Computed values

Within LDA, VO2(R) (ferromagnetic) is found to have a magnetic moment per atom of 0.33 μ_B/atom.
PtSi2C2Sn (Imm2) (-1% uniaxial strain parallel to [100]) was studied in PET-OMat-S (machine-learned potential), where its total energy per atom referenced to zero strain equals 1.304 meV atom⁻¹ and its σ_uniaxial (tensile > 0) equals -2.949 GPa.
Within rigid-ion Morse (force field), MgZn6O7 (magnesium zinc oxide) (C2/m) (+1.2% uniaxial strain parallel to [010]) is found to have a volume per atom of 9.2 Å³ per atom.
MoPBr (P-6m2) was studied in PET-OMat-S (machine-learned potential) (remark: doubtful: it includes the strain energy of another functional's geometry), where its formation energy per atom equals 0.04 eV atom⁻¹.
Within MACE-MPA-0 (machine-learned potential), Al2NP (P3m1) is found to have a volume per atom of 15.2 Å³ per atom.
Zr5Te2Se2 (C2/m) was studied in LDA, where its density of states N(E) averaged over approximately EF ± 0.2 eV equals 0.596 states/eV per atom.
Within GGA-PBEsol, LaBC (I4mm) is found to have a formation energy per atom of 0.21 eV atom⁻¹.
Within GGA-PBE, Pt2GeSi (Pm) is found to have a calculated energy band gap of 0.00 eV.
Within r²SCAN+rVV10, rhombohedral B13C2 ((10-10) biaxial strain, ε = -1.5%) is found to have a density of states N(E) averaged over approximately EF ± 0.4 eV of 0.191 states/eV per atom.
Within rev-vdW-DF2, SnGeS2 (Pmn2_1) (remark: doubtful: the k-points may have missed a band edge, or a crossing of bands) is found to have an effective mass of electrons of 0.25 m_e.
Within GGA-PBEsol, Ga6P4SbAs (Pm) (-3.6% biaxial strain in the (001) plane) is found to have an a-axis length of 6.595 angstrom, a b-axis length of 3.806 angstrom, a c of 9.837 angstrom, a density of 4.970 g/cm3, an average nearest-neighbor distance of 2.339 angstrom and a min. Sb–1NN distance of 2.505 angstrom.
Within revTPSS, B2 TiCu (Pm-3m) (remark: doubtful: it includes the strain energy of another functional's geometry) is found to have an energy relative to the P-6m2 phase of -186.6 meV atom⁻¹.
Pd3Pt3GeSi2 (P-6) was studied in MACE-MPA-0 (machine-learned potential), where its C44 equals 58.36 GPa.
intermetallic NbTa5IrPt (Pmm2) was studied in PET-OMat-S (machine-learned potential), where its volume per atom equals 17.4 Å³ per atom.
YGaO3 (yttrium gallium oxide) (R3c) was studied in GGA-PBE, where its lowest ω_opt(Γ) (< 0 if imaginary) equals 154.1 cm-1.
Within GGA-PBEsol, tetragonal SrCuO2 is found to have a bulk modulus B of 122 GPa.
CdI2 (cadmium iodide) (P4_2/nmc) was studied in MACE-MPA-0+D3(BJ) (machine-learned potential), where its C44 equals 9.41 GPa and its Poisson's ratio νH in the Hill approximation equals 0.285. In the lab, CdI2 (CdI2 type, P-3m1) shows a Poisson's ratio of 0.305 (298 K, Hill average from single-crystal constants, Brillouin scattering).
Within CHGNet 0.3.0 (machine-learned potential), AgNi (P4/mmm) (+1.2% uniaxial strain along [001]) is found to have a volume per atom of 14.5 Å³ per atom.
TaVCN (P3m1) ((10-10) biaxial strain, ε = +4.5%) was studied in GGA-PBEsol, where its density of states N(E) averaged over approximately EF ± 0.2 eV equals 0.733 states/eV per atom, its mean Fermi velocity ⟨vF⟩ equals 2.629 10⁵ m/s, its total energy per atom referenced to zero strain equals 81.52 meV atom⁻¹ and its ⟨σ∥⟩ (tension positive) equals 27.22 GPa.
Within MS2, Li3As (P63/mmc) is found to have a volume per atom of 15.8 Å³ per atom. When Li3As (P63/mmc) is measured, the volume is 16.27 Å³/atom (diffraction).
Within GGA-PBE, A15 Ta3Au (remark: without LO-TO splitting) is found to have a top zone-centre optical mode of 209 cm-1.
Within MS2, Ge3Si2C3 (Amm2) is found to have a density of states N(E) averaged over approximately EF ± 0.2 eV of 0.245 states/eV per atom.
Within GGA-PBE, cubic perovskite KMgF3 is found to have a lowest ω_opt(Γ) (< 0 if imaginary) of 139.3 cm-1, a mean electronic dielectric constant ε∞ of 2.064, a directionally averaged long-wavelength refractive index of 1.437 and a refractive index difference ne − no of 0.000. Experimentally, it has an electronic permittivity of 1.85 (single crystal, infrared reflectivity at room temperature) and a refractive index of 1.392 (at 589 nm).
M'-YTaO4 (P2/c) (+0.5% uniaxial strain along [010]) was studied in GGA-PBE, where its a-axis length equals 5.143 angstrom, its b-axis length equals 5.567 angstrom, its c equals 5.329 angstrom, its density equals 7.312 g/cm3, its average nearest-neighbor distance equals 1.991 angstrom and its min. O–1NN distance equals 1.887 angstrom. As measured, YTaO4 (M' monoclinic, P2/c) has a density of 7.55 g/cm³ (lightly doped phosphor). As measured, YTaO4 (P2/c) has a = 5.108 Å (powder XRD, on the paper's own axes).
Within r²SCAN+SOC, intermetallic ThBi2 (P4/nmm) (at 4 gigapascals) is found to have a volume per atom of 30.5 Å³ per atom. Experimentally, ThBi2 (P4/nmm) at ambient pressure has a volume of 31.27 Å³/atom (diffraction).
Within GGA-PBEsol, intermetallic MgLiBi (P4/nmm) (remark: without LO-TO splitting) is found to have a top zone-centre optical mode of 331 cm-1.
In2GaAlAs3P (Cm) ((001) biaxial strain, ε = +1.2%) was studied in GGA-PBEsol, where its hole eff. mass (directional harmonic avg.) equals 0.091 m_e, its total energy per atom referenced to zero strain equals 2.446 meV atom⁻¹ and its ⟨σ∥⟩ (tension positive) equals 1.311 GPa.
Within SevenNet-l3i5 (machine-learned potential), Ba2HfZrO6 (barium hafnium zirconium oxide) (Fm-3m) ((001) biaxial strain, ε = -1%) is found to have a total energy per atom referenced to zero strain of 3.255 meV atom⁻¹ and a ⟨σ∥⟩ (tension positive) of -3.524 GPa.
Within PET-MAD-S 1.6 (machine-learned potential), wurtzite ZnS is found to have a volume per atom of 19.6 Å³ per atom. Experiment gives ZnS (P63mc) a volume of 19.81 Å³/atom (diffraction).
Within GGA-PBEsol, ZrSi2N4 (Pm) is found to have a volume per atom of 12.3 Å³ per atom.
CoSBr (Pmmn) was studied in rVV10, where its density of states N(E) averaged over approximately EF ± 0.2 eV equals 0.281 states/eV per atom, its degree of spin polarisation around EF equals 17.46 % and its largest atomic spin magnetic moment equals 0.091 μB.
Within r²SCAN, SnGe4SeTe4 (Cm) ((010) biaxial strain, ε = -2%) is found to have a total energy per atom referenced to zero strain of 5.571 meV atom⁻¹ and a ⟨σ∥⟩ (tension positive) of -1.570 GPa.